Cu5 O6 Pb2 (P-31m, No. 162) was studied in SevenNet-0 (machine-learned potential), where its incompressibility equals 96 GPa.
scandium oxide (Pbcn, No. 60) was studied in PBEsol, where its incompressibility equals 191 GPa. Measurements on Sc2O3 (Ia-3) find a bulk modulus of 189 GPa (powder, equation of state).
CrMn3O8 (C2/m) was studied in MACE-MPA-0 (machine-learned potential), where its incompressibility equals 182 GPa.
O6 Pb2 Sn1 Ti1 (P4/mmm, No. 123) was studied in MACE-MPA-0+D3(BJ) (machine-learned potential), where its incompressibility equals 170 GPa.
Within LDA, 2H-tungsten ditelluride (P6_3/mmc, No. 194) is found to have an incompressibility of 51 GPa.
Within PBE, dhcp Al (P63/mmc) is found to have an incompressibility of 78 GPa. Measurements on Al (Fm-3m) find a bulk modulus of 75 GPa (adiabatic).
Within MACE-MPA-0 (machine-learned potential), SrNbAsO6 (P312) is found to have an incompressibility of 93 GPa.
Within SevenNet-0 (machine-learned potential), RhNi3CuAl5 (P4mm) is found to have an incompressibility of 157 GPa.
Si9 Sn5 (Imm2, No. 44) was studied in MACE-MPA-0 (machine-learned potential), where its incompressibility equals 70 GPa.
Mo3 Te8 W1 (Imm2, No. 44) was studied in rVV10, where its incompressibility equals 40 GPa.
Within rigid-ion Morse (force field), Ba2 Ca1 O9 Ti3 (P4/mmm, No. 123) is found to have an incompressibility of 166 GPa.
V4C3Si (P63/mmc) was studied in PBEsol, where its incompressibility equals 258 GPa.
As2 Na1 (Fd-3m, No. 227) was studied in PBEsol, where its incompressibility equals 56 GPa.
Within PBE, Al3 Co1 (P4/mmm, No. 123) is found to have an incompressibility of 106 GPa.
Within PET-MAD-S 1.6 (machine-learned potential), Ga1 In1 S2 (P4/mmm, No. 123) is found to have an incompressibility of 62 GPa.
Cd4 Hg1 S5 (P6_3mc, No. 186) was studied in PET-OMAD-S (machine-learned potential), where its incompressibility equals 60 GPa.
Cu3 In2 O6 Sc1 (P-3m1, No. 164) was studied in PBEsol, where its incompressibility equals 139 GPa.
aluminum antimonide (F-43m, No. 216) was studied in PBEsol, where its incompressibility equals 54 GPa. In experiments on it, the bulk modulus is 59.2 GPa (298 K, adiabatic).
Within MACE-MPA-0 (machine-learned potential), Al9 Nb1 Ta1 Ti1 (Fmm2, No. 42) is found to have an incompressibility of 150 GPa.
Li3 P1 S2 Se2 (P2_1, No. 4) was studied in PBE, where its incompressibility equals 24 GPa.
Al1 O3 Sb1 (Pm-3m, No. 221) was studied in revPBE, where its incompressibility equals 179 GPa.
Al2 Co2 Ti1 (I4/mmm, No. 139) was studied in EAM (force field), where its incompressibility equals 100 GPa.
Within PBEsol, In3 P2 Sb1 (I-4m2, No. 119) (with the lattice vectors of In3As2Sb) is found to have an incompressibility of 40 GPa.
Co1 Ni2 Pd1 (R3m, No. 160) was studied in PET-OMat-S (machine-learned potential), where its incompressibility equals 183 GPa.
B1 indium antimonide was studied in PBE, where its incompressibility equals 48 GPa. Measurements on InSb (zincblende, F-43m) find a bulk modulus of 45.6 GPa (ultrasonic).
zinc-blende CdS (F-43m) was studied in PBE+D3(BJ), where its incompressibility equals 60 GPa. Measurements on CdS (wurtzite, P63mc) find a bulk modulus of 62.7 GPa.
C3 Ti2 V1 (I4/mmm, No. 139) was studied in PBEsol, where its incompressibility equals 285 GPa.
C6 Si3 Ta1 Zr2 (P3m1, No. 156) was studied in PET-MAD-S 1.6 (machine-learned potential), where its incompressibility equals 182 GPa.
Within PET-OMat-S (machine-learned potential), Ni1 Pt1 Si4 V2 (Pm, No. 6) is found to have an incompressibility of 157 GPa.
Within MACE-MPA-0+D3(BJ) (machine-learned potential), TlAlSb2 (P-4m2) is found to have an incompressibility of 52 GPa.
Within r²SCAN+D3(BJ), Hf1 S4 Ti1 (P3m1, No. 156) is found to have an incompressibility of 41 GPa.
α-CsPbI3 (Pm-3m) was studied in PET-OMAD-S (machine-learned potential), where its incompressibility equals 16 GPa. In the lab, CsPbI3 (orthorhombic Pnma) shows a bulk modulus of 27.7 GPa (298 K, synchrotron XRD).